DFT results

According to DFT (r2SCAN), PuIn5 in Cmmm has a K0 of 51 GPa.
At the r2SCAN+rVV10 level, AgCdVO4 in Pnma shows a K0 of 111 GPa.
According to r2SCAN+rVV10, AsGe₂Hg₂P₃ in C2, no. 5 has a K0 of 74 GPa.
According to DFT (PBEsol), Hf2Te in C2/m has a K0 of 88 GPa.
At the DFT (r2SCAN) level, Fe₅Pt in Cmmm, no. 65 shows a K0 of 196 GPa.
When C (P63/mmc) is measured, the bulk modulus is 32 GPa (graphite, 298 K, isothermal, Reuss, from equation of state). According to r2SCAN+rVV10, graphite (carbon) in P6₃/mmc, no. 194 has a K0 of 165 GPa.
According to r2SCAN+rVV10, KSbZn in P6₃/mmc, no. 194 has a K0 of 30 GPa.
At the DFT (r2SCAN) level, FeSiB in C2/m shows a K0 of 212 GPa.
According to r2SCAN+U, CaMg₃₀O₃₂V in P4/mmm, no. 123 has a K0 of 165 GPa.
At the DFT (r2SCAN) level, Cr₂Ru in Fd3̄m, no. 227 shows a K0 of 274 GPa.
According to DFT (PBEsol), S₂Sc₃Se in P6₃/mmc, no. 194 has a K0 of 104 GPa.
Measurements on CaMnO3 (Pnma) find a bulk modulus of 154.4 GPa (orthorhombic perovskite, powder, energy-dispersive XRD under pressure). According to r2SCAN+U, orthorhombic calcium manganese oxide has a K0 of 194 GPa.
At the r2SCAN+U+rVV10 level, Fe₇O₁₈Ti₅ in P1, no. 1 shows a K0 of 193 GPa.
In the lab, CaSnO3 (Pnma) shows a bulk modulus of 162.6 GPa (single crystal, single-crystal X-ray diffraction under pressure). At the DFT (r2SCAN) level, ilmenite-type calcium metastannate shows a K0 of 138 GPa.
At the DFT (r2SCAN) level, S₄SrY₂ in Pnma, no. 62 shows a K0 of 63 GPa.
At the r2SCAN+rVV10 level, BaLa₃Te₄ in R3̄m, no. 166 shows a K0 of 52 GPa.
At the r2SCAN+rVV10 level, Cs₂Re₂S₅ in R3̄c, no. 167 shows a K0 of 27 GPa.
At the r2SCAN+U level, CdCoP2O7 in C2 shows a K0 of 131 GPa.
At the DFT (r2SCAN) level, MgSc₅Zn₆ in Immm, no. 71 shows a K0 of 78 GPa.
At the DFT (r2SCAN) level, Y2NiZnSi2 in P-6m2 shows a K0 of 97 GPa.
At the r2SCAN+U level, Mg₂Mn₃O₈ in R3̄m, no. 166 shows a K0 of 159 GPa.
At the DFT (r2SCAN) level, Cu₆P₅Sr₂ in I4/mmm, no. 139 shows a K0 of 99 GPa.
At the r2SCAN+rVV10 level, TiV2O4 in Cmmm shows a K0 of 137 GPa.
At the DFT (r2SCAN) level, Y3Zn4Si4 in Immm shows a K0 of 95 GPa.